Computed values

* InGa$_{3}$P$_{4}$ in P3m1, no. 156, -3.6% biaxial strain in the (10-10) plane: r2SCAN+D3(BJ) volume per atom 20.3 Å³/atom
* MgCd$_{2}$S$_{2}$Se in Imm2, no. 44, at 3 GPa: HSE06 volume per atom 24.5 Å³/atom
* corundum V2O3 in R-3c, -3% biaxial strain in the (10-10) plane: r2SCAN (remark: doubtful) volume per atom 9.8 Å³/atom; vs lab value: unstrained V2O3 (R-3c): volume = 9.86 Å³/atom (diffraction)
* Ru2TaNbN4 in P3m1: r2SCAN volume per atom 12.5 Å³/atom
* TiVInC in P-6m2, no. 187: r2SCAN+SOC volume per atom 14.1 Å³/atom
* BeOsSi in I4mm, no. 107: LAK volume per atom 11.4 Å³/atom
* BaBeSi in Pnma: LDA volume per atom 24.0 Å³/atom
* Pd$_{2}$PtSn in P4/mmm, no. 123, -3% biaxial strain in the (001) plane: HISS volume per atom 15.4 Å³/atom